* WS2 (space group P63/mmc), keeping the WSe2 lattice: rev-vdW-DF2 computed minimum direct band gap 1.373 eV; vs observed: WS2 (P63/mmc): smallest direct gap 1.97 eV (roughly, as the A exciton's energy, at an unstated temperature, by spectroscopic ellipsometry, on exfoliated multilayer flakes)